Calculated properties

r²SCAN run on GeSn2 [P-3m1] finished: density = 5.522 g/cm³, mean distance to the nearest neighbour = 2.669 Å, lattice constant a = 4.427 Å, lattice constant c = 21.98 Å, mean distance from the Sn site to its 4 nearest neighbours = 2.776 Å
r²SCAN run on MgTaIr2 [P4/mmm] finished: reflectance at 589 nm = 46.52 %, refractive index at 589 nm = 4.225, extinction coefficient at 589 nm = 2.075, refractive index at 193 nm = 1.563, extinction coefficient at 193 nm = 2.643
LDA+SOC run on Ti4AgAl5 [P4/mmm], +1.6% uniaxial strain along [001] finished: density of states within about 0.2 eV of the Fermi level = 0.768 states/eV per atom
r2SCAN+D3(BJ) run on C18H4Cl4As4S4 [P-1], +3% uniaxial strain along [001], other dimensions held finished: energy relative to the unstrained cell = 2.465 meV/atom, uniaxial stress, positive in tension = 1.560 GPa
r²SCAN run on ScTiIr2 [P4/mmm] finished: computed band gap = 0.0 eV
r²SCAN run on IrCo8 [I4/mmm] finished: net magnetic moment = 1.8 μB per atom
PBEsol+DMFT run on Mn2Fe3Ni2 [I4mm], -3% biaxial strain in the (110) plane finished: largest lasting moment of a d shell in the paramagnet = 1.230 μB, largest instantaneous moment of a d shell = 2.216 μB, mass enhancement of the quasiparticles = 2.080
PET-OMAD-S (machine-learned potential) run on Ga5PAs3Sb [Imm2] finished: elastic Debye temperature = 305.0 K
WC run on GeC2N4 [Pn-3m] finished: computed band gap = 4.3 eV
GGA-PBEsol run on Sc4AsTeSeS [Imma], Imma order with 100% unlike pairs finished: volume = 20 Å³ per atom
r²SCAN run on MnRuRhGe [F-43m], -2% biaxial strain in the (001) plane finished: volume = 13 Å³ per atom
HSE06 run on chalcopyrite AgGaS2 [I-42d] (remark: doubtful: two programs disagree under PBEsol) finished: computed smallest direct gap = 2.300 eV [observed: band gap = 2.7 eV]
r²SCAN run on MgMo5Se8 [F-43m] finished: volume = 22 Å³ per atom
LDA run on V11Co [Immm] finished: density of states within about 0.4 eV of the Fermi level = 1.290 states/eV per atom
HSE03 run on CoPd5C2 [C2] finished: computed band gap = 0.0 eV
WC run on CaCu2O3 [Cmmm] finished: density of states within about 0.2 eV of the Fermi level = 0.329 states/eV per atom
GGA-PBEsol run on VTi2C2 [P63/mmc] finished: density = 4.960 g/cm³, mean distance to the nearest neighbour = 2.049 Å, lattice constant a = 3.000 Å, lattice constant c = 14.66 Å, mean distance from the V site to its 6 nearest neighbours = 2.104 Å
r²SCAN run on SiC [P-3m1] (remark: without LO-TO splitting) finished: highest zone-center phonon frequency = 928 cm⁻¹ [observed: SiC (3C (zinc blende), F-43m): highest zone-centre phonon = 797.5 cm⁻¹ (292 K, FTIR reflectance)]
PBE0 run on Sn2H2Cl4 [P21/c] finished: computed band gap = 5.1 eV
LDA run on CdSnSeTe, nanosheet, +1% biaxial strain in its plane (remark: doubtful) finished: ionization potential = 4.9 eV
vdW-DF run on Cd3Zn2Te4Se [Cm], at 3 GPa finished: hole mass (harmonic mean over directions) = 0.200 m_e
HSE06 run on In7P4As3 [R3m], R3m order with 14% unlike pairs finished: formation energy = -0.3 eV per atom
r2SCAN+rVV10 run on ZrTiTe4 [Cmc21], at 1.5 GPa (remark: doubtful: the gap is so narrow that the bands may be crossed or inverted) finished: computed smallest direct gap = 0.125 eV
GFN1-xTB (tight binding) run on Si2GeSn [Pmm2], +4.5% biaxial strain in the (001) plane, other dimensions held (remark: without LO-TO splitting) finished: highest zone-center phonon frequency = 363 cm⁻¹